Computed values

According to DFT (LDA), Sn3S4Te2 (space group P3m1) has a calculated band-gap energy of 0.00 eV.
At the HISS level, D1a MoNi4 ((001)-plane biaxial strain: +1.5%) shows a calculated band-gap energy of 0.00 eV. Measurements on unstrained MoNi4 (I4/m) find a band gap of 0 eV (metallic, no gap).
According to HISS+SOC, Bi4S3 (space group R-3m) has a calculated band-gap energy of 0.00 eV.
According to r2SCAN+D3(BJ)+SOC, Ta3Nb5 (space group P4/mmm) has a calculated band-gap energy of 0.00 eV.
According to hybrid DFT (HSE06), Ruddlesden-Popper distrontium titanate (space group I4/mmm) (shear strain of +4.5% between the [100] and [001] directions) has a calculated band-gap energy of 3.50 eV. As measured, unstrained Sr2TiO4 (I4/mmm) has a band gap of 3.52 eV (powder, 295 K, diffuse reflectance).
At the hybrid DFT (HSE06) level, Ti2V3C4 (space group C2/m) (12 GPa) shows a calculated band-gap energy of 0.00 eV.
At the QSGW level, sphalerite (zinc(II) sulfide) (+1.6% biaxial (110) strain at constant perpendicular cell length) shows a calculated band-gap energy of 3.96 eV. Experimentally, unstrained ZnS (β, F-43m) has a band gap of 3.66 eV.
At the TASK level, KAgO2 (space group C2/c) ((001)-plane biaxial strain: +1%) shows a calculated band-gap energy of 1.71 eV.
At the r2SCAN+D3(BJ) level, In5NP3As (space group Imm2) (-3% uniaxial strain along [100]) shows a calculated band-gap energy of 0.00 eV.
According to r2SCANh, HfSn2O6 (space group P-31m) has a calculated band-gap energy of 4.61 eV.
At the DFT (PBEsol) level, Hf3C2 (space group R-3m) shows a calculated band-gap energy of 0.00 eV.
According to rev-vdW-DF2, 1T-tantalum(IV) selenide (space group P-3m1) (uniaxially strained by -1.6% along [11-20]) has a calculated band-gap energy of 0.00 eV. Measurements on unstrained TaSe2 (2H, P63/mmc) find a band gap of 0 eV (a metal, no gap).